DFT (PBEsol) predicts that Cd2MnSeTe2 (Imm2) has a volume of 30.7 Å³/atom.
r2SCAN meta-GGA gives Zr6TiGeO16 (C2) (-3.6% biaxial strain in the (001) plane, other dimensions held) (remark: doubtful) an energy relative to the unstrained cell of 47.77 meV/atom.
DFT (PBEsol) gives SiC (#187) a density of states within about 0.2 eV of the Fermi level of 0.284 states/eV per atom, a mean Fermi velocity of 10.82 10⁵ m/s and an energy relative to the Imm2 structure of 575.8 meV/atom.
rVV10 predicts that InBP₂ (#164) has an energy of formation of 0.28 eV/atom.
PET-OMat-S (machine-learned potential) gives RuNi2Si6 (P-3m1) (+0.8% biaxial strain in the (0001) plane) a volume of 14.1 Å³/atom.
rev-vdW-DF2 predicts that TaMo₂ReS₈ (#25) (biaxially strained by -1.5% in the (010) plane, cell otherwise fixed) has an energy relative to the unstrained cell of 7.594 meV/atom and a mean in-plane stress, positive in tension of -4.404 GPa.
DFT (PBE) predicts that TaVN₂ (#174) (ε_[0001] = +0.75%, uniaxial) has a lattice constant a of 5.086 Å, a lattice constant c of 5.637 Å, a density of 10.25 g/cm³, a mean distance to the nearest neighbour of 2.048 Å, a shortest distance from N to its first shell of neighbours of 2.021 Å and a longest distance from N to its first shell of neighbours of 2.132 Å.
PET-OMat-S (machine-learned potential) predicts that FeTaO₂Te₂ (#10) has a bulk modulus of 102 GPa.
DFT (PBEsol) gives WMoN₂ (#156) (ε_biax = +3% in the (0001) plane) a volume of 10.3 Å³/atom.
PBE+D3(BJ) gives NaSbCl₂I₂ (#156) (fixed AgSbCl₂I₂ cell) a mean distance to the nearest neighbour of 2.879 Å and a mean distance from the Na site to its 6 nearest neighbours of 2.992 Å.
PET-MAD-S 1.6 (machine-learned potential) predicts that Ti₄PdPt₃Si₄ (#215) has a bulk modulus of 175 GPa.
PBE+D3(BJ) gives WMoS₄ (#160) (ε_[11̄00] = -1.5%, uniaxial) a hole mass (harmonic mean over directions) of 0.685 m_e, an energy relative to the unstrained cell of 2.948 meV/atom and a uniaxial stress, positive in tension of -3.547 GPa.
DFT (PBEsol) predicts that SrTi₂SnO₆ (#225) (remark: doubtful) has a hole mass (harmonic mean over directions) of 0.691 m_e.
DFT (PBEsol) predicts that BaY₂MnO₅ (#71) (ε_[100] = -0.8%, uniaxial) has a lattice constant a of 3.727 Å, a lattice constant b of 5.744 Å, a lattice constant c of 11.46 Å, a density of 6.095 g/cm³, a mean distance to the nearest neighbour of 2.206 Å and a shortest distance from Y to its first shell of neighbours of 2.223 Å.
DFT (PBE) predicts that an atomically thin sheet of Sb₂SeTe₂ (+1.2% in-plane biaxial strain) has an electron affinity of 4.56 eV.
DFT (PBEsol) gives CuSc (#63) a volume of 17.1 Å³/atom. As measured, CuSc (Pm-3m) has a volume of 17.26 Å³/atom (diffraction).